Computed values

Task: estimate the DFT (PBEsol) result for Ga1 Sn11 in Cm (-1.6% (001) biaxial strain) (remark: doubtful).
Answer: strain energy 3.609 meV atom⁻¹

Task: estimate the HSE06 hybrid DFT result for WMoO6 in P4mm.
Answer: theoretical direct gap E<sub>g</sub>,dir 1.193 eV

Task: estimate the PBE+D3 result for Cd3 Cu2 O8 Sn3 in C2.
Answer: theoretical direct gap E<sub>g</sub>,dir 0.755 eV

Task: estimate the DFT (PBEsol) result for O5 Ta1 V1 in Pmm2 (fixed TaNbO<sub>5</sub> cell).
Answer: average nearest-neighbor distance 1.843 Å and average distance from the V site to its 6 nearest neighbors 1.974 Å

Q: What does DFT (PBE) give for Li2BiAsF12 in P-1?
A: The a-axis lattice constant is 5.279 Å, the cell parameter along the b axis is 5.495 Å, the unit-cell parameter c is 9.159 Å, the density ρ is 3.934 g cm⁻³, the average nearest-neighbor distance is 1.915 Å and the minimum distance from Li to its nearest neighbors is 2.008 Å.

Task: estimate the PBE+D3(BJ) result for Al1 Ga1 Se3 in R-3c.
Answer: theoretical electronic band gap 0.00 eV

In the lab, unstrained Sc2 Se4 Zn1 (Fd-3m) shows a band gap of 1.33 eV (powder, band-to-band photoluminescence peak).
Q: What does DFT-LDA give for Sc2 Se4 Zn1 in I-42m (fixed ZnIn<sub>2</sub>Se<sub>4</sub> cell)?
A: The theoretical direct gap E<sub>g</sub>,dir is 1.941 eV.

Q: What does PET-OMAD-S (machine-learned potential) give for rock-salt TiN in Fm-3m (-3% uniaxial strain along [001])?
A: The strain energy is 16.05 meV atom⁻¹ and the axial stress under uniaxial loading (tensile positive) is -19.39 GPa.

Q: What does r2SCAN meta-GGA give for Co1 Ni2 Pt1 in R-3m?
A: The theoretical electronic band gap is 0.00 eV.

Q: What does PET-MAD-S 1.6 (machine-learned potential) give for Hg5 Mg1 S3 Se3 in P3m1?
A: The lowest ω<sub>opt</sub>(Γ) (< 0 if imaginary) is 16.31 cm⁻¹.

Task: estimate the DFT (PBEsol) result for MnPd2Li in Fm-3m.
Answer: atomic volume 13.6 Å3/atom

Q: What does PBE0 give for ordered Hf<sub>0.5</sub>Zr<sub>0.5</sub>O<sub>2</sub> in P-4m2?
A: The theoretical electronic band gap is 6.72 eV.

Q: What does DFT (PBE) give for Er2Fe3Al9 in Cmcm?
A: The a-axis lattice constant is 12.67 Å, the cell parameter along the b axis is 7.506 Å and the unit-cell parameter c is 9.362 Å.

Task: estimate the DFT-LDA result for Al1 N3 Sc2 in Immm (+3% (001) biaxial strain).
Answer: theoretical electronic band gap 0.31 eV

Q: What does DFT (PBE) give for B4 Co3 Ni5 in Amm2 (at 2 GPa)?
A: The a-axis lattice constant is 4.223 Å, the cell parameter along the b axis is 7.014 Å, the unit-cell parameter c is 7.021 Å, the density ρ is 8.201 g cm⁻³, the average nearest-neighbor distance is 2.070 Å and the minimum distance from Ni to its nearest neighbors is 2.109 Å.

Task: estimate the DFT (PBEsol) result for In4 La3 Li1 in I4mm.
Answer: atomic volume 27.9 Å3/atom

Q: What does DFT-LDA give for ordered WS<sub>0.25</sub>Se<sub>1.75</sub> in Cm (-1.5% axial strain in the [100] direction)?
A: The atomic volume is 19.1 Å3/atom.

Q: What does DFT-LDA give for C1 Ge3 Si2 Sn2 in Cmm2?
A: The a-axis lattice constant is 7.782 Å, the cell parameter along the b axis is 15.49 Å, the unit-cell parameter c is 5.511 Å, the density ρ is 5.236 g cm⁻³ and the average nearest-neighbor distance is 2.224 Å.

Q: What does revPBE give for Ca1 Cd1 Ni4 O8 in F-43m?
A: The net magnetization is 0.28 μB per atom.

Task: estimate the DFT (PBEsol) result for Co3 Pd1 Te4 in P2/m (-3.6% (100) biaxial strain) (remark: doubtful).
Answer: density of electronic states g(E) within roughly 0.2 eV on either side of the Fermi level 0.929 states/eV per atom

Q: What does DFT (PBE) give for Ruddlesden–Popper Li<sub>2</sub>SrNb<sub>2</sub>O<sub>7</sub> in Cmcm (remark: doubtful: the cell may not be fully relaxed)?
A: The theoretical direct gap E<sub>g</sub>,dir is 1.783 eV.

Task: estimate the MACE-MPA-0 (machine-learned potential) result for Mo3 Ta1 in Pm-3n.
Answer: lowest ω<sub>opt</sub>(Γ) (< 0 if imaginary) 68.43 cm⁻¹

Q: What does DFT (PBEsol) give for S8 Sn3 Zr1 in R-3m (remark: without LO-TO splitting)?
A: The ω<sub>max</sub>(Γ) is 326 cm⁻¹.

Q: What does PET-OMAD-S (machine-learned potential) give for Hg2 Pb6 S3 Se5 in Pm?
A: The bulk modulus B<sub>0</sub> is 33 GPa.

Q: What does DFT (PBE) give for Nb1 O8 Ru3 in Cmmm?
A: The a-axis lattice constant is 6.683 Å, the cell parameter along the b axis is 6.785 Å, the unit-cell parameter c is 5.822 Å, the density ρ is 6.593 g cm⁻³, the average nearest-neighbor distance is 1.969 Å and the minimum distance from O to its nearest neighbors is 1.893 Å.

Task: estimate the DFT (PBEsol) result for Nb3MoO6 in R3 (-0.5% biaxial strain in the (0001) plane).
Answer: density of electronic states g(E) within roughly 0.2 eV on either side of the Fermi level 0.646 states/eV per atom, strain energy 0.634 meV atom⁻¹ and half-trace of the in-plane stress tensor (compression negative) -1.719 GPa

Q: What does DFT-LDA give for YScAlN3 in P3m1 (-1.6% biaxial strain in the (10-10) plane) (remark: doubtful: the gap is so narrow that the bands may be crossed or inverted)?
A: The theoretical direct gap E<sub>g</sub>,dir is 1.283 eV.

In the lab, Ru (P63/mmc) shows a volume of 13.55 Å³/atom (diffraction).
Task: estimate the AM05 result for bcc Ru.
Answer: atomic volume 13.7 Å3/atom

Task: estimate the SevenNet-0 (machine-learned potential) result for Cu2 Pt1 Rh1 in C2/m (remark: without LO-TO splitting).
Answer: ω<sub>max</sub>(Γ) 244 cm⁻¹

Q: What does DFT (PBEsol) give for Si5CGe4 in Imm2 (+0.5% biaxial strain in the (001) plane)?
A: The atomic volume is 18.6 Å3/atom.

Task: estimate the DFT (PBEsol) result for Ir1 Pt1 Si2 in P2<sub>1</sub>/m (+0.5% (010) biaxial strain).
Answer: longest Pt–neighbour distance in the first coordination sphere 3.010 Å and out-of-plane strain ε<sub>⊥</sub> for the (010) orientation -0.468 %

Task: estimate the PBE+U result for Al1 Gd1 Pd2 in Pnma.
Answer: atomic volume 19.0 Å3/atom